First-principles data

CrNa₆S₄ (P6₃mc) by SOGGA → magnetic moment 0.36 Bohr magnetons per atom
Ti3Cu4 (I4/mmm), -2.4% uniaxial strain along [001], other dimensions held by r2SCAN meta-GGA → magnetic moment 0.07 Bohr magnetons per atom
Co4Pd4PtNi4 (I4/m) by BEEF-vdW → magnetic moment 0.90 Bohr magnetons per atom
Au₂Pd₆Cr (C2/m) by PBEsol+SOC → magnetic moment 0.36 Bohr magnetons per atom
ReTe2Cl12 (P-1) by rev-vdW-DF2 → magnetic moment 0.20 Bohr magnetons per atom
CuCo₂Ca₂ (Immm), spins parallel by HSE06 hybrid DFT (remark: doubtful: the run may have ended in a false, metastable or unconverged electronic or spin state) → magnetic moment 0.49 Bohr magnetons per atom
double perovskite RuLa₂LiO₆, -2% uniaxial strain along [100] by DFT (PBEsol) → magnetic moment 0.30 Bohr magnetons per atom
PtCr (Pmma) by DFT-LDA → magnetic moment 0.00 Bohr magnetons per atom
AuUSb₂ (P4/nmm) by r2SCAN meta-GGA (remark: not the ground state) → magnetic moment 0.64 Bohr magnetons per atom [experiment: saturation moment per atom = 0.2 μB (1.9 K, spontaneous magnetization)]
PtNi₇ (P4/mmm), on the lattice of Fe7Pt by DFT (PBEsol) → magnetic moment 0.53 Bohr magnetons per atom
MoCu₂Cl₆ (R-3), +1.5% biaxial strain in the (0001) plane by r²SCAN+D3(BJ) → magnetic moment 0.22 Bohr magnetons per atom
FeCuPb₂O₃S (P4/nmm) by HSE06 hybrid DFT → magnetic moment 0.62 Bohr magnetons per atom
IrFe₅ (Amm2) by HSE06 hybrid DFT (remark: doubtful) → magnetic moment 2.48 Bohr magnetons per atom
Ni₃Mn₂ (I4/mmm) by r2SCAN meta-GGA (remark: not the ground state) → magnetic moment 1.99 Bohr magnetons per atom
PdCo₄ (I4/mmm) by rev-vdW-DF2 → magnetic moment 1.38 Bohr magnetons per atom
MnCdSi (P4/nmm), on the lattice of MgMnSi by r2SCAN meta-GGA → magnetic moment 0.82 Bohr magnetons per atom
AuCrSc₂C (Cmmm), spins parallel by HSE06 hybrid DFT → magnetic moment 0.53 Bohr magnetons per atom
SnFeLaBaO₆ (Pc), spins ferromagnetic by r2SCAN meta-GGA → magnetic moment 0.50 Bohr magnetons per atom
CoV₄Se₈ (C2/m) by HISS → magnetic moment 0.54 Bohr magnetons per atom
GaNi₆Mg (P4/mmm) by TASK → magnetic moment 0.28 Bohr magnetons per atom
Pb₂Fe₃ (R-3m) by MS0 → magnetic moment 1.41 Bohr magnetons per atom
Pd₂Co₃Fe₃ (P4mm), at 9 GPa by r2SCAN meta-GGA → magnetic moment 1.84 Bohr magnetons per atom
Mn₄ZnSe₂Te₃ (I-4m2) by DFT (PBEsol) → magnetic moment 1.94 Bohr magnetons per atom
HgMn2GeO6 (R3) by DFT (PBEsol) → magnetic moment 0.20 Bohr magnetons per atom